We ran SevenNet-l3i5 (machine-learned potential) on the lead niobium tin oxide Pb2NbSnO6 in P4/mmm and found that its V/N is 14.0 Å^3/atom.

When the barium ruthenium germanide BaRu2Ge2 in Fddd is calculated with r2SCAN, the V/N is 21.6 Å^3/atom.

When Rb3Cs3Cd6AsP5 in P31m (-0.75% uniaxial strain along [1-100]) is calculated with PBEsol, the V/N is 30.7 Å^3/atom.

We ran PBEsol on TiPdNiAl in P-6m2 (-1% biaxial strain in the (10-10) plane) and found that its V/N is 14.1 Å^3/atom.

When zinc-blende GaN (+0.8% [110] uniaxial strain) is calculated with r2SCAN, the V/N is 11.5 Å^3/atom. Experimentally, unstrained GaN (P63mc) has a volume of 11.52 Å³/atom (diffraction).

When the Cr-Co compound Cr8Co in I4/mmm is calculated with r2SCAN (remark: doubtful), the V/N is 11.4 Å^3/atom.

When Pb3GeO8 in P2 is calculated with PBEsol, the V/N is 12.6 Å^3/atom.

We ran vdW-DF2 on Ca2PtAu in Amm2 and found that its V/N is 25.9 Å^3/atom.

When C22F14 in P2_1/c (biaxial ε_∥ = -3%, (010) plane) is calculated with rVV10, the V/N is 10.7 Å^3/atom. Experiment gives unstrained C22F14 (P21/c) a volume of 11.07 Å³/atom (173 K, diffraction).

When Ba2MnS4 in Fmmm is calculated with PBEsol (remark: not the ground state), the V/N is 23.2 Å^3/atom.

We ran r2SCAN on the barium manganese zinc fluoride BaMnZnF6 in P312 and found that its V/N is 16.0 Å^3/atom.

We ran r2SCAN+D3(BJ)-ATM on the Au-Pd compound Au3Pd7 in C2/m and found that its V/N is 15.5 Å^3/atom.

We ran r2SCAN on the zirconium arsenide Zr3As4 in I-43d and found that its V/N is 19.5 Å^3/atom.

We ran LDA on the chromium iron silicide CrFe2Si3 in Cmmm (remark: doubtful: it relaxed to a cell whose proportions differ from the given one's by over 8%) and found that its V/N is 12.5 Å^3/atom.

We ran r2SCAN on NbSn2 in Fddd and found that its V/N is 22.5 Å^3/atom. When NbSn2 (Fddd) is measured, the volume is 22.12 Å³/atom (diffraction).

We ran N12 on the Mg-Nb-Fe-Al compound MgNbFeAl in F-43m and found that its V/N is 14.3 Å^3/atom.

When the Fe-Co-Pt compound FeCo4Pt in F-43m is calculated with TM, the V/N is 11.7 Å^3/atom.

When the molybdenum copper oxide Mo4Cu3O12 in Im-3 is calculated with r2SCAN, the V/N is 10.8 Å^3/atom.

We ran rev-vdW-DF2 on the zinc indium selenide ZnIn2Se4 in R3m and found that its V/N is 26.7 Å^3/atom. Experiment gives ZnIn2Se4 (I-4) a volume of 26.60 Å³/atom (diffraction).

When the potassium titanium niobium oxide KTi2NbO6 in C2/m is calculated with SevenNet-0 (machine-learned potential), the V/N is 13.4 Å^3/atom.

When the magnesium zirconium tantalum nitride Mg2ZrTaN4 in Imma (Imma ordering, 46% unlike pairs) is calculated with PET-OMat-S (machine-learned potential), the V/N is 11.0 Å^3/atom.

We ran PBEsol on Ba2SrScTi2O9 in P-3m1 and found that its V/N is 12.9 Å^3/atom.

When the Ni-Pt-Ir compound NiPtIr6 in P4/nmm is calculated with r2SCAN, the V/N is 14.1 Å^3/atom.

We ran SevenNet-0 (machine-learned potential) on Ti3Ir2NiIn2Si in Amm2 (Pm ordering, 55% unlike pairs) and found that its V/N is 16.0 Å^3/atom.

When HfCuIr2Co2Al2 in P-4m2 is calculated with MACE-MPA-0 (machine-learned potential), the V/N is 13.8 Å^3/atom.

When In3Al2P2Sb3 in R3m is calculated with r2SCAN, the V/N is 29.0 Å^3/atom.

When the indium aluminum nitride InAlN2 in P3m1 is calculated with r2SCAN, the V/N is 12.9 Å^3/atom.

We ran PBEsol on the Gd-Y-Ag-In compound GdY2Ag3In3 in Amm2 (biaxial ε_∥ = +1%, (001) plane) and found that its V/N is 22.9 Å^3/atom.

We ran r2SCAN on the rhodium palladium silicide Rh4PdSi2 in R-3m and found that its V/N is 14.1 Å^3/atom.

We ran PBEsol on the Zn-Mn-Pt compound Zn5MnPt6 in Immm (remark: not the ground state) and found that its V/N is 14.0 Å^3/atom.

We ran r2SCAN on Pb4CdS2Se3 in R3m and found that its V/N is 26.9 Å^3/atom.

When Ta2O5 in I4/mmm is calculated with PET-OMat-S (machine-learned potential), the V/N is 14.6 Å^3/atom. When Ta2O5 (Pmmm) is measured, the volume is 12.73 Å³/atom (diffraction).